At the r2SCAN meta-GGA level, the Sc4PdIn3(110) surface (P4/mmm, #123) (11.6 Å film) shows a surface energy per unit area of 1.10 J/m2.
At the HISS+SOC level, MgYAl4 (P-3m1, #164) shows a N(E) within ~0.4 eV of E_F of 0.372 states/eV per atom.
According to HSE06 hybrid DFT, Ni6In2N (Fm-3m, #225) has a N(E) within ~0.4 eV of E_F of 0.322 states/eV per atom.
At the DFT-LDA level, a germanium atom occupying a silicon lattice site in Zr5Si3 (P-31m, #162) (1 in 18) shows a N(E) within ~0.4 eV of E_F of 0.535 states/eV per atom.
At the HSE06 hybrid DFT level, MoBr2Cl2 (C2/m, #12) shows a N(E) within ~0.4 eV of E_F of 0.203 states/eV per atom, a spin polarisation near the Fermi level of 99.96 % and a maximum local spin moment of 0.751 μB.
At the HSE06 hybrid DFT level, the RuPtNi3Al5(110) surface (P4mm, #99) (8.4 Å film) shows a workfunction of 4.85 eV.
At the DD-RSH-CAM level, Au substituting for Mg in Mg2SnGeN4 (Pmn21) (1 in 8) (remark: doubtful) shows a computed largest E_g near the Fermi energy of 1.887 eV.
According to SevenNet-l3i5 (machine-learned potential), RhNi3 (I4/mmm, #139) has a formation energy of 0.04 eV atom⁻¹.
According to MS0, a neutral platinum vacancy (next to 4 Se and 2 Te) in ordered PtSe1.5Te0.5 (Pm, #6) (24-atom cell) (remark: doubtful: the cell, or its vacuum, may be too small for this result) has a N(E) within ~0.4 eV of E_F of 0.326 states/eV per atom.
At the GGA-PBEsol level, a neutral Te vacancy (site 6 of 6) in BeHg2Te3 (P3m1) (36-atom cell, from the pure elements) shows a defect formation energy of 1.00 eV.
According to GGA-PBEsol, an iron atom occupying a manganese lattice site in Mn2Co4AlGe (R-3m, #166) (1 in 8) has a N(E) within ~0.4 eV of E_F of 0.455 states/eV per atom, a spin polarisation near the Fermi level of 65.63 %, a cell spin magnetic moment of 37.01 μB and a maximum local spin moment of 2.816 μB.
According to DD-PBE0, Sc substituting for Gd (site 1 of 3) in monoclinic Gd2O3 (C2/m) (1 in 12) has a computed largest E_g near the Fermi energy of 5.447 eV, a computed ε(lowest unoccupied) − ε(highest occupied) of 5.447 eV, a cell spin magnetic moment of 77 μB and a maximum local spin moment of 6.923 μB. Experiment gives Gd2O3 (C2/m) an optical gap of 5.1 eV (roughly, at an unstated temperature, by electron energy-loss spectroscopy, on a thinned polycrystal).
At the vdW-DF level, the Rh5CoAl4(110) surface (P4/mmm, #123) (4.2 Å film) shows a N(E) within ~0.2 eV of E_F of 0.800 states/eV per atom, a spin polarisation near the Fermi level of -33.16 % and a maximum local spin moment of 1.953 μB.
According to HSE06 hybrid DFT, a (100) film of Pd2In3 (about 11 Å thick, with Mg for the outermost In) has a workfunction of 3.66 eV.
According to r2SCAN meta-GGA, the Ru3Ir2Co(10-10) surface (P-3m1, #164) (4.6 Å film) has a computed bandgap of 0.00 eV.
According to PET-OMAD-S (machine-learned potential), a copper atom occupying a mercury lattice site (site 1 of 3) in Ag4Hg3Sn2Se9 (P1, #1) (1 in 6) has a substitutional energy of 0.25 eV.